Computed values

As measured, AgF (Fm-3m) has a volume of 14.89 Å³/atom (diffraction). When NaCl-type silver(I) fluoride is calculated with PBE, the volume is 16 Å³ per atom.

We ran HSE06@PBE on orthorhombic tin(II) fluoride (+1% uniaxial strain along [100]) and found that its calculated smallest direct gap is 4.864 eV.

We ran MACE-MPA-0 (machine-learned potential) on HfTi2Nb2N5 in R3m (+2% uniaxial strain along [0001]) and found that its volume is 11 Å³ per atom.

We ran MACE-MPA-0 (machine-learned potential) on MnFePdNi5 in Immm (remark: without LO-TO splitting) and found that its top optical phonon is 293 cm⁻¹.

Measurements on GeSb2Te4 (layered tetradymite-like, R-3m) find a formation enthalpy of -79.14 kJ/mol (298 K, silver-saturated, extrapolated from 455-505 K, EMF of galvanic cells). When GST124 (GeSb2Te4) in I-4m2 is calculated with RPBE (remark: doubtful: it includes the strain energy of another functional's geometry), the energy of formation is 0.0 eV per atom.

When LiRuZn2 in Fm-3m is calculated with r²SCAN, the density of states within about 0.2 eV of the Fermi level is 0.441 states/eV per atom and the mean Fermi velocity is 5.331 10⁵ m/s.

When In3Sb2As in P3m1 is calculated with PBE, the density is 5.367 g/cm³, the mean distance to the nearest neighbour is 2.774 Å, the lattice constant a is 4.591 Å, the lattice constant c is 11.24 Å and the mean distance from the Sb site to its 4 nearest neighbours is 2.846 Å.

We ran PBEsol on Ni3Fe in R-3m (-2% uniaxial strain along [11-20]) and found that its lattice constant c is 24.26 Å, its density is 9.211 g/cm³, its mean distance to the nearest neighbour is 2.409 Å, its shortest distance from Fe to its first shell of neighbours is 2.409 Å, its longest distance from Fe to its first shell of neighbours is 2.466 Å and its mean transverse strain is 0.575 %.

We ran EAM (force field) on L10 AuNi (remark: doubtful: it relaxed to a cell whose proportions differ from the given one's by over 8%) and found that its elastic constant C44 is 67.36 GPa and its Poisson's ratio (Hill average) is 0.382.

When Cu2CdSnO4 in P-3m1 (at 5 GPa) is calculated with PBEsol, the change in volume is -4.602 %.

We ran PBE on cesium strontium fluoride (CsSrF3) in Pm-3m (remark: without LO-TO splitting) and found that its top optical phonon is 318 cm⁻¹.

When SrCaHfRuO6 in F-43m is calculated with PBE, the density is 6.419 g/cm³, the mean distance to the nearest neighbour is 2.157 Å, the lattice constant a is 8.045 Å and the mean distance from the Ru site to its 6 nearest neighbours is 1.976 Å.

We ran PBEsol on cadmium(II) chloride (CdCl2) in Pnnm and found that its static permittivity is 12.

We ran MACE-MPA-0 (machine-learned potential) on In3PAsSb in Imm2 and found that its lowest optical phonon at the zone centre (negative if imaginary) is 47.88 cm⁻¹.

When Rb2KAsF6 in Fm-3m is calculated with r²SCAN, the hole mass (harmonic mean over directions) is 2.072 m_e.

We ran PBEsol on ordered In0.25Ga0.75P in R3m and found that its lattice constant a is 3.919 Å, its lattice constant c is 38.55 Å, its density is 4.352 g/cm³, its mean distance to the nearest neighbour is 2.371 Å, its shortest distance from Ga to its first shell of neighbours is 2.342 Å and its longest distance from Ga to its first shell of neighbours is 2.386 Å.

When a free-standing 2D crystal of HfSO4 is calculated with PBEsol (remark: doubtful: the gap is so narrow that the bands may be crossed or inverted), the calculated smallest direct gap is 0.201 eV.

We ran PBEsol on RbKS3 in Cmc2_1 and found that its energy of formation is -0.8 eV per atom.

We ran PBEsol on ordered Hg0.5Zn0.5Te in P3m1 (+1% uniaxial strain along [0001]) (remark: without LO-TO splitting) and found that its top optical phonon is 169 cm⁻¹.

When Zr5C2N3 in C2/m (+1.5% uniaxial strain along [100], other dimensions held) is calculated with r²SCAN, the mean distance to the nearest neighbour is 2.305 Å, the shortest distance from Zr to its first shell of neighbours is 2.291 Å and the longest distance from Zr to its first shell of neighbours is 2.373 Å.

As measured, unstrained Nb2O5 (B, C2/c) has a refractive index of 2.64 (at 632.8 nm). When niobium(V) oxide (Nb2O5) in Pbam (+1% uniaxial strain along [010], other dimensions held) is calculated with r²SCAN, the lowest optical phonon at the zone centre (negative if imaginary) is 37.21 cm⁻¹, the mean electronic relative permittivity is 4.046 and the long-wavelength refractive index (mean over directions) is 2.011.

We ran PBEsol on a sheet of MoReS4 (+1% uniaxial strain along a shortest lattice vector) and found that its lattice constant a is 3.115 Å, its lattice constant b is 5.449 Å, its mean distance to the nearest neighbour is 2.377 Å, its height between the outermost atoms is 3.274 Å, its shortest distance from Re to its first shell of neighbours is 2.359 Å and its longest distance from Re to its first shell of neighbours is 2.396 Å.

Experiment gives H2NiO2 (C6, P-3m1) at ambient pressure a = 3.131 Å. Experiment gives H2NiO2 (β, P-3m1) at ambient pressure a density of 3850 kg/m³. We ran r2SCAN+rVV10 on H2NiO2 in P-3m1 (at 0.5 GPa) and found that its lattice constant a is 3.110 Å, its lattice constant c is 4.408 Å, its density is 4.170 g/cm³, its mean distance to the nearest neighbour is 1.186 Å, its shortest distance from Ni to its first shell of neighbours is 2.059 Å and its longest distance from Ni to its first shell of neighbours is 2.059 Å.

When lanthanum niobate (LaNbO4) in P-4m2 is calculated with PBEsol (remark: doubtful), the hole mass (harmonic mean over directions) is 7.862 m_e.

We ran PW91 on ordered PtGe0.25Si0.75 in R3m (remark: doubtful: it includes the strain energy of another functional's geometry) and found that its energy of formation is -0.4 eV per atom.

We ran PET-OMAD-S (machine-learned potential) on Cd4S2SeTe in Pm (at 1 GPa) and found that its volume is 27 Å³ per atom.

When sinoite (disilicon dinitride oxide) (-0.5% biaxial strain in the (001) plane) is calculated with PBE0@PBE, the calculated smallest direct gap is 7.215 eV.

When calcite-type gallium borate in R-3c is calculated with GW (G0W0 from PBE), the calculated smallest direct gap is 6.573 eV.

When Fe2Co3Ni3 in P-4m2 (+0.5% biaxial strain in the (001) plane) is calculated with LDA, the net moment is 1.4 μB per atom.

We ran r²SCAN on Al3SbAs2 in P3m1 and found that its calculated band gap is 1.1 eV.

We ran PBE on ScNi6AsP3 in P-6m2 (+1.2% uniaxial strain along [0001]) and found that its lattice constant a is 6.681 Å, its lattice constant c is 3.594 Å, its density is 6.753 g/cm³, its mean distance to the nearest neighbour is 2.323 Å, its shortest distance from Ni to its first shell of neighbours is 2.195 Å and its longest distance from Ni to its first shell of neighbours is 2.777 Å.

When CrW3N4 in R-3m is calculated with PBE, the volume is 10 Å³ per atom.